Simulation summary

CsCl-type RuAl by r2SCAN -> cell length a 2.982 Å, ρ_calc 8.016 g/cm3, ⟨d_NN⟩ 2.583 Å, mean interatomic distance between ruthenium and its 8 nearest neighbouring atoms 2.583 Å; vs experiment: a = 2.992 Å (quoted from Fleischer et al.), density 7.95 g/cm³ (B2)